compound; space group; system; theory; remark; highest zone-center phonon frequency [cm-1]; measured
trigonal Zr2TaSiC4; P3m1; -; r2SCAN; without LO-TO splitting; 746; -
tetragonal SrGaN; P4/nmm; -1% [100] uniaxial strain; r2SCAN; without LO-TO splitting; 701; -
PbHg4Se2Te3; I-4m2; -; r2SCAN; without LO-TO splitting; 149; -
cubic Cs2SrCaBr6; Fm-3m; -; PBEsol; without LO-TO splitting; 211; -
Ti2Sn2Te3SSe4; P1; +1.2% shear strain between [010] and [001]; PBEsol; without LO-TO splitting; 408; -
cubic CaZrF6; Fm-3m; +2.4% biaxial strain in the (001) plane; PBEsol; without LO-TO splitting; 597; unstrained CaZrF6 (Fm-3m): highest zone-centre phonon 637 cm⁻¹ (powder, 295 K, micro-Raman)
tetragonal Au2HgPbTe4; I-42m; -; r2SCAN; without LO-TO splitting; 137; -
cubic AgPdAl2; Fm-3m; -; LDA; without LO-TO splitting; 274; -
GeSiN2O; Cm; -; r2SCAN; without LO-TO splitting; 1007; -
tetragonal CsRbNa2S2; P4mm; -; SG4; without LO-TO splitting; 219; -
TiSnTe; P4/nmm; -; PBEsol; without LO-TO splitting; 260; -
TlMgGaCl6; P312; on the lattice of TlMgInCl6; r2SCAN; without LO-TO splitting; 283; -
monoclinic YScIn2N4; C2/m; -; r2SCAN+D3(BJ)-ATM; without LO-TO splitting; 600; -
tetragonal AgCu8; I4/mmm; biaxially strained by +2.4% in the (001) plane, cell otherwise fixed; EAM (force field); without LO-TO splitting; 233; -
PtZnAg2; P4mm; -; PBEsol; without LO-TO splitting; 206; -
rhombohedral CdAlSbSe; R3m; (0001) in-plane biaxial strain of -2%; optB88-vdW; without LO-TO splitting; 336; -
cubic PbZn3S4; P-43m; -; MACE-MPA-0 (machine-learned potential); without LO-TO splitting; 282; -
Sr2Y2O5; C2/m; on the lattice of Sr2Sc2O5; r2SCAN; without LO-TO splitting; 707; -
monoclinic SnMoS4; Cm; -; rVV10; without LO-TO splitting; 358; -
rhombohedral Hg2Zn4S5Se; R3m; -; CAM-B3LYP; without LO-TO splitting; 343; -
orthorhombic Mn2FeNi; Pmm2; at 6 gigapascals; HSE06; without LO-TO splitting; 344; -
trigonal Si6GeC5; P31m; strained +4.5% in shear between [1-100] and [0001]; PBEsol; without LO-TO splitting; 810; -
cubic CuBC4N4; P-43m; (001) in-plane biaxial strain of -2.4%; r2SCAN; without LO-TO splitting; 2318; -
tetragonal BaCaSbF; P4/nmm; -; r2SCAN; without LO-TO splitting; 237; -